Calculated properties

β-Ga2O3 [C2/m], +2.4% biaxial strain in the (100) plane; DFT (PBEsol) (remark: without LO-TO splitting); ω_max(Γ): 710 cm⁻¹ [experiment: Ga2O3 (C2/m): highest zone-centre phonon = 767 cm⁻¹ (at room temperature, by Raman scattering, on a single crystal)]
In1 La7 [#225]; PET-MAD-S 1.6 (machine-learned potential); heat of formation: -0.15 eV/atom
Al4 As6 B1 In1 [#156]; LDA+SOC (remark: doubtful: it includes the strain energy of another functional's geometry); heat of formation: -0.20 eV/atom
ordered HgTeSe1.5S0.5 [#8], -0.75% equibiaxial strain in (001); rVV10 (remark: without LO-TO splitting); ω_max(Γ): 270 cm⁻¹
Al5 Co2 [#12]; HISS; electronic DOS in a window of about ±0.2 eV centered on the Fermi energy: 0.210 states/eV per atom
Ag1 Pt5 [#123]; hybrid DFT (HSE06); electronic DOS in a window of about ±0.2 eV centered on the Fermi energy: 0.900 states/eV per atom
CsK2Br3 [Immm]; revM06; calculated energy band gap: 6.72 eV
Ga1 Ge1 Te1 [#12]; BEEF-vdW; average volume per atom: 30.2 A^3/atom
Si2 Sn1 [#141], -1.5% equibiaxial strain in (001); DFT (PBEsol); average volume per atom: 24.0 A^3/atom
Ag2 Ge1 Mn1 S4 [#82]; hybrid DFT (HSE06); highest spin magnetic moment among all atomic sites: 4.459 μ_B
Ba1 Cu1 In1 Zn1 [#160]; SevenNet-0 (machine-learned potential); Hill shear modulus: 9.73 GPa; Young's modulus E in the Hill approximation: 26.82 GPa; C11: 58.27 GPa; C12: 43.46 GPa; C13: 23.68 GPa; C33: 44.90 GPa
In1 La1 Si2 [#164]; DFT (r2SCAN); average volume per atom: 23.8 A^3/atom
Ca1 F1 O1 [#12]; DFT (r2SCAN); heat of formation: -3.20 eV/atom
Nb1 Ru1 V1 W1 [#216], at the lattice parameters of VWMoRu; OFR2; electronic DOS in a window of about ±0.2 eV centered on the Fermi energy: 0.626 states/eV per atom
C1 Mg1 Ta2 [#194]; DFT (PBEsol); heat of formation: -0.34 eV/atom
MnPb [P213]; DFT (r2SCAN) (remark: without LO-TO splitting); ω_max(Γ): 143 cm⁻¹
B2 RuAl [Pm-3m], +0.5% biaxial strain in the (110) plane; DFT (r2SCAN); electrical resistivity at 300 K: 7.0 μΩ·cm [experiment: unstrained RuAl (Pm-3m): resistivity = 14.3 μΩ cm (polycrystal, 300 K, van der Pauw)]
Ge1 Ru4 Ti1 Zn2 [#123]; PET-OMat-S (machine-learned potential); K0: 196 GPa
Cs2ZrBr3Cl3 [P1]; DFT (PBEsol); me*: 1.88 mₑ
zinc-blende CdTe [F-43m], -2% biaxial strain in the (110) plane; LAK; calculated energy band gap: 1.31 eV [experiment: unstrained CdTe (zinc blende, F-43m): band gap = 1.5 eV]
Ge1 Pb5 Sn2 [#35], +3% equibiaxial strain in (001); PET-OMAD-S (machine-learned potential) (remark: without LO-TO splitting); ω_max(Γ): 179 cm⁻¹
Al2 Bi1 Li1 O6 [#146]; DFT (r2SCAN); me*: 0.42 mₑ
Al1 Li1 Pd1 Ti1 [#216]; DFT-LDA; orientationally averaged effective hole mass (harmonic average): 1.212 mₑ
Al3 Fe1 Mn1 Zn1 [#139], at the lattice parameters of MnFeAgAl3; PET-OMat-S (machine-learned potential) (remark: without LO-TO splitting); ω_max(Γ): 354 cm⁻¹
InAlPAs [R3m], -1% biaxial strain in the (0001) plane; DSH; calculated energy band gap: 2.10 eV
Al1 H1 K1 Sb1 [#160], +2% equibiaxial strain in (0001); PBEsol+D4 (remark: without LO-TO splitting); ω_max(Γ): 1558 cm⁻¹
In1 P1 Pd5 [#123]; r²SCAN+rVV10; heat of formation: -0.62 eV/atom
Ag2 Au1 In1 [#123], at the lattice parameters of Pd2AuIn; DFT (r2SCAN); electronic DOS in a window of about ±0.2 eV centered on the Fermi energy: 0.254 states/eV per atom; average vF: 12.75 10⁵ m/s
Al2 B3 P4 Sb1 [#160]; hybrid DFT (HSE06); me*: 0.37 mₑ
Cu2 Ti3 [#139]; PET-OMAD-S (machine-learned potential); heat of formation: -0.10 eV/atom
Eu2PdCuP2 [P-6m2], on the lattice of Ca2PdCuP2; DFT (PBEsol); lowest q = 0 optical phonon frequency ν_opt (minus sign if imaginary): 60.36 cm⁻¹
TiMoNi [I4mm]; hybrid DFT (HSE06); electronic DOS in a window of about ±0.2 eV centered on the Fermi energy: 0.626 states/eV per atom; average vF: 3.829 10⁵ m/s